compound; symmetry; case; method; remark; result; experiment
rock-salt SnAs; Fm-3m; +2.4% shear strain between [110] and [001]; GGA-PBEsol; doubtful: the k-mesh, or the interpolation on it, may be too coarse; "strain energy 0.900 meV atom⁻¹; shear stress 0.604 GPa"; -
Ca2Nb3Co8Ni6; R-3m; -; GGA-PBE; -; "unit-cell parameter a 8.642 angstrom; lattice parameter c 12.52 angstrom"; -
ordered Na2Mo0.5W0.5O4; F-43m; +2.4% uniaxial strain along [110]; rSCAN; -; calculated Eg 4.9 eV; -
2H delafossite copper indium oxide; -; -; PBE0; -; calculated Eg 2.3 eV; -
Pd4ZrCaP4; C2/m; -0.5% biaxial strain in the (100) plane; r²SCAN; -; "largest Ca–ligand distance in the first coordination shell 3.241 angstrom; εzz (z normal to the (100) plane) 0.698 %"; -
CaCrO4; I41/amd; -; MACE-MPA-0 (machine-learned potential); -; mean atomic volume 14 Å³ per atom; volume 13.89 Å³/atom (diffraction)
ordered MnSe0.5Te0.5; P-6m2; -; PET-OMat-S (machine-learned potential); -; mean atomic volume 21 Å³ per atom; -
hcp Sc; P63/mmc; -; GGA-PBEsol; without LO-TO splitting; top zone-centre optical mode 235 cm-1; highest zone-centre phonon 230.5 cm⁻¹ (inelastic neutron scattering)